Simulation summary

| Formula | Space group | Functional | Remark | Result | experiment |
|---|---|---|---|---|---|
| ScInN2 | P4/mmm | GGA-PBEsol | - | arithmetic mean of the Voigt and Reuss shear moduli 121.3 GPa; E_VRH 301.3 GPa; elastic modulus C11 383.1 GPa; elastic modulus C12 82.25 GPa; elastic modulus C13 128.2 GPa | - |
| MgO | Fm-3m | r²SCAN | - | arithmetic mean of the Voigt and Reuss shear moduli 138.1 GPa; E_VRH 326.3 GPa; elastic modulus C11 320.6 GPa; elastic modulus C12 96.14 GPa; elastic modulus C44 158.6 GPa; ν_H 0.182 | shear modulus 130.3 GPa (periclase, 298 K, isotropic average), Young's modulus 310 GPa (ceramic, typical value), C11 297.9 GPa (rock salt, single crystal, 300 K, Brillouin light scattering with XRD), C12 95.4 GPa (rocksalt, single crystal, Brillouin scattering), C44 160 GPa, Poisson's ratio 0.18 (295 K, Voigt-Reuss-Hill average of measured elastic constants) |
| zinc-blende AlAs | F-43m | GGA-PBEsol | - | arithmetic mean of the Voigt and Reuss shear moduli 39.25 GPa; E_VRH 99.70 GPa; elastic modulus C11 107.8 GPa; elastic modulus C12 54.55 GPa; elastic modulus C44 50.93 GPa; ν_H 0.270 | shear modulus 42.4 GPa, Young's modulus 116 GPa, C11 120.5 GPa (cubic, 298 K), C12 57 GPa (zincblende, 298 K), C44 59.9 GPa (zinc blende, 77 K), Poisson's ratio 0.26 (zincblende) |
| HfZrO4 | C2/m | GGA-PBE | - | arithmetic mean of the Voigt and Reuss shear moduli 43.71 GPa; E_VRH 121.1 GPa; ν_H 0.385; polycrystalline longitudinal sound velocity 6.053 km/s; transverse wave speed c_T in a polycrystalline solid 2.615 km/s; Debye temperature from elastic wave velocities 361.1 K | - |
| NiPtFe | P3m1 | PET-OMat-S (machine-learned potential) | - | arithmetic mean of the Voigt and Reuss shear moduli 84.04 GPa; E_VRH 220.3 GPa; elastic modulus C11 333.4 GPa; elastic modulus C12 143.2 GPa; elastic modulus C13 112.0 GPa; elastic modulus C33 345.9 GPa | - |
| Li8PNH2 | I-4 | PET-MAD-S 1.6 (machine-learned potential) | - | arithmetic mean of the Voigt and Reuss shear moduli 17.67 GPa; E_VRH 45.16 GPa; highest Gamma-point phonon wavenumber of the calculated cell 910.4 1/cm; formation energy referenced to the I41/a phases of Li4NH and Li4PH 37.28 meV per atom; ν_H 0.278 | - |
| SnZnO3 | C2/m | MACE-MPA-0 (machine-learned potential) | - | arithmetic mean of the Voigt and Reuss shear moduli 46.15 GPa; E_VRH 122.8 GPa | - |
| AlGaAg2O4 | P-3m1 | GGA-PBE | - | arithmetic mean of the Voigt and Reuss shear moduli 52.73 GPa; E_VRH 141.1 GPa; elastic modulus C11 246.9 GPa; elastic modulus C12 81.79 GPa; elastic modulus C13 65.45 GPa | - |
| zinc-blende GaAs | F-43m | GGA-PBE | - | arithmetic mean of the Voigt and Reuss shear moduli 40.30 GPa; E_VRH 99.10 GPa; elastic modulus C11 99.12 GPa; elastic modulus C12 42.05 GPa; elastic modulus C44 50.79 GPa; ν_H 0.230 | shear modulus 46.6 GPa, Young's modulus 117 GPa, C11 121.1 GPa, C12 53.5 GPa (zincblende), C44 59.4 GPa (zinc blende, 300 K), Poisson's ratio 0.24 |
| InYSi2O7 | C2 | MACE-MPA-0 (machine-learned potential) | - | arithmetic mean of the Voigt and Reuss shear moduli 58.54 GPa; E_VRH 153.6 GPa; highest Gamma-point phonon wavenumber of the calculated cell 1027 1/cm; formation energy referenced to the C2/m phases of In2Si2O7 and Y2Si2O7 8.688 meV per atom; ν_H 0.312; polycrystalline longitudinal sound velocity 7.019 km/s | - |
| HgMnCs2F6 | Fm-3m | GGA-PBEsol | doubtful | arithmetic mean of the Voigt and Reuss shear moduli 6.02 GPa; E_VRH 16.32 GPa; elastic modulus C11 40.98 GPa; elastic modulus C12 7.89 GPa; elastic modulus C44 2.56 GPa; ν_H 0.356 | - |
| AlIn5As6 | Cm | PET-OMAD-S (machine-learned potential) | - | arithmetic mean of the Voigt and Reuss shear moduli 26.14 GPa; E_VRH 67.69 GPa; ν_H 0.295; Vickers hardness (empirical model) 3.947 GPa; polycrystalline longitudinal sound velocity 4.106 km/s; transverse wave speed c_T in a polycrystalline solid 2.215 km/s | - |
| Nb2TaLi6O6 | P-31m | SevenNet-0 (machine-learned potential) | - | arithmetic mean of the Voigt and Reuss shear moduli 77.76 GPa; E_VRH 202.7 GPa; highest Gamma-point phonon wavenumber of the calculated cell 681.1 1/cm | - |
| Ag3TeS3Cl | R3m | PET-OMat-S+D3(BJ) (machine-learned potential) | - | arithmetic mean of the Voigt and Reuss shear moduli 7.27 GPa; E_VRH 20.60 GPa; elastic modulus C11 68.02 GPa; elastic modulus C12 40.35 GPa; elastic modulus C13 30.55 GPa; elastic modulus C33 46.57 GPa | - |
| AlGaIn4As2P4 | Cm | PET-OMAD-S (machine-learned potential) | - | arithmetic mean of the Voigt and Reuss shear moduli 31.77 GPa; E_VRH 82.04 GPa; highest Gamma-point phonon wavenumber of the calculated cell 391.7 1/cm; formation energy referenced to the Cm phases of In4GaAlAs6 and In4GaAlP6 5.803 meV per atom; ν_H 0.291; Vickers hardness (empirical model) 4.797 GPa | - |
| Zn5Se2Te3 | R3m | Stillinger-Weber (force field) | - | arithmetic mean of the Voigt and Reuss shear moduli 28.08 GPa; E_VRH 74.27 GPa; elastic modulus C11 122.1 GPa; elastic modulus C12 57.43 GPa; elastic modulus C13 44.03 GPa; elastic modulus C33 99.37 GPa | - |
| Sn3Au4Sc4Ge | P-43m | PET-OMat-S (machine-learned potential) | - | arithmetic mean of the Voigt and Reuss shear moduli 40.40 GPa; E_VRH 105.4 GPa; highest Gamma-point phonon wavenumber of the calculated cell 225.6 1/cm; formation energy referenced to the F-43m phases of ScAuSn and ScAuGe 7.939 meV per atom; ν_H 0.305; polycrystalline longitudinal sound velocity 4.088 km/s | - |
| GaAlIn3N2As3 | Cm | MACE-MPA-0 (machine-learned potential) | - | arithmetic mean of the Voigt and Reuss shear moduli 27.19 GPa; E_VRH 72.45 GPa; highest Gamma-point phonon wavenumber of the calculated cell 608.4 1/cm; formation energy referenced to the Cm phases of In3Al2N2As3 and In3Ga2N2As3 -13.11 meV per atom | - |
| SnMgCTe | R3m | PET-OMat-S (machine-learned potential) | - | arithmetic mean of the Voigt and Reuss shear moduli 24.63 GPa; E_VRH 64.01 GPa; elastic modulus C11 94.37 GPa; elastic modulus C12 32.34 GPa; elastic modulus C13 25.56 GPa; elastic modulus C33 125.6 GPa | - |
| Al2CuAg | P-6m2 | SevenNet-0 (machine-learned potential) | - | arithmetic mean of the Voigt and Reuss shear moduli 19.51 GPa; E_VRH 54.91 GPa; elastic modulus C11 108.4 GPa; elastic modulus C12 83.33 GPa; elastic modulus C13 90.48 GPa; elastic modulus C33 174.6 GPa | - |
| Co4HfZrSi4 | C2/m | PET-OMat-S (machine-learned potential) | - | arithmetic mean of the Voigt and Reuss shear moduli 98.95 GPa; E_VRH 250.8 GPa; ν_H 0.268; polycrystalline longitudinal sound velocity 6.395 km/s; transverse wave speed c_T in a polycrystalline solid 3.603 km/s; Debye temperature from elastic wave velocities 501.7 K | - |
| AlSb | F-43m | GGA-PBE | - | arithmetic mean of the Voigt and Reuss shear moduli 28.85 GPa; E_VRH 72.50 GPa; elastic modulus C11 76.79 GPa; elastic modulus C12 36.04 GPa; elastic modulus C44 36.42 GPa; ν_H 0.257 | shear modulus 31.1 GPa (zincblende, isotropic polycrystal average), Young's modulus 79.4 GPa (zincblende, isotropic polycrystal average), C11 87.69 GPa (single crystal, 298 K), C12 44.27 GPa (single crystal, 300 K), C44 40.76 GPa (single crystal, 298 K), Poisson's ratio 0.33 (zincblende) |
| Ca2TiSnO6 | P4/mmm | rigid-ion Morse (force field) | - | arithmetic mean of the Voigt and Reuss shear moduli 98.54 GPa; E_VRH 247.2 GPa; elastic modulus C11 302.4 GPa; elastic modulus C12 104.3 GPa; elastic modulus C13 99.02 GPa; elastic modulus C33 300.7 GPa | - |
| Al8NiCoRh2Ru4 | Cmmm | PET-OMat-S (machine-learned potential) | - | arithmetic mean of the Voigt and Reuss shear moduli 102.0 GPa; E_VRH 258.1 GPa; highest Gamma-point phonon wavenumber of the calculated cell 382.4 1/cm; formation energy referenced to the Cmmm phases of Ru2RhNiAl4 and Ru2RhCoAl4 0.858 meV per atom | - |